DFT results

According to DFT-r2SCAN, ordered In0.75Al0.25Bi [R3m, rhombohedral] has a volume of 37 Å³/atom.
According to SevenNet-l3i5 (machine-learned potential), Ba2Co3IrCu2 [Pm, monoclinic] has a volume of 21 Å³/atom.
According to r2SCAN+rVV10, ZrGeS3Te [P3m1] has a volume of 23 Å³/atom.
According to DFT (LDA), Na2LiRhH6 [Fm-3m, cubic] has a volume of 9 Å³/atom.
At the DFT-HSE06 level, Nb2Ni3Co [R-3m] (at 7.5 GPa) shows a volume of 12 Å³/atom.
At the revPBE0 level, BaLaS2F [P4/nmm, tetragonal] shows a volume of 27 Å³/atom.
When BaLu2S4 (Pnma) is measured, the volume is 24.44 Å³/atom (293 K, diffraction). At the MS0 level, BaLu2S4 [Fd-3m, cubic] shows a volume of 28 Å³/atom.
At the SCAN+rVV10 level, ordered Cs1.5Li1.5Sb [R-3m, rhombohedral] shows a volume of 39 Å³/atom.
According to PET-OMAD-S (machine-learned potential), ScTiCu4ZnAl [P4/mmm, tetragonal] has a volume of 14 Å³/atom.
Measurements on Re (P63/mmc) find a volume of 14.71 Å³/atom (diffraction). According to SevenNet-l3i5 (machine-learned potential), Re [Pm-3n] has a volume of 15 Å³/atom.
According to r2SCAN+D3(BJ), TiPt2S2Se4 [P3m1] (at 1 GPa) has a volume of 20 Å³/atom.
According to DFT-HSE06, InFeF6 [P-1, triclinic] (-1.5% strain applied along the [11-20] axis) has a volume of 15 Å³/atom.
According to DFT-PBEsol, Mg3Y2Lu [P4/mmm, tetragonal] has a volume of 26 Å³/atom.
At the DFT (LDA) level, SbRh3 [Pm-3m, cubic] (ε_biax = -2.4% in the (001) plane) shows a volume of 14 Å³/atom.
According to DFT-HSE06, Mg2LuAg [F-43m, cubic] has a volume of 22 Å³/atom.
At the PET-OMat-S (machine-learned potential) level, InAl5As6 [P3m1, trigonal] shows a volume of 24 Å³/atom.
In experiments on PdSe2 (Pbca) at ambient pressure, the volume is 21.20 Å³/atom (diffraction). At the optPBE-vdW level, 1T-PdSe2 (pressurized to 4 GPa) shows a volume of 20 Å³/atom.
According to DFT-r2SCAN, Co3Si [P63/mmc, hexagonal] (ε_biax = +2% in the (10-10) plane) has a volume of 10 Å³/atom.
At the DFT-PBEsol level, InAl2BP4 [P3m1, trigonal] shows a volume of 19 Å³/atom.
According to AM05+SOC, MgZnSn [F-43m, cubic] has a volume of 21 Å³/atom.
According to PET-MAD-S 1.6 (machine-learned potential), ordered Cd0.5Zn0.5S0.5Se0.5 [P3m1, trigonal] has a volume of 24 Å³/atom.
According to r2SCAN+rVV10, ZrW2Si6 [C222, orthorhombic] has a volume of 14 Å³/atom.
According to BEEF-vdW, Zr2TiTe2 [Cmcm] has a volume of 25 Å³/atom.
According to DFT-r2SCAN, HfSiGe2O8 [P2/m, monoclinic] has a volume of 10 Å³/atom.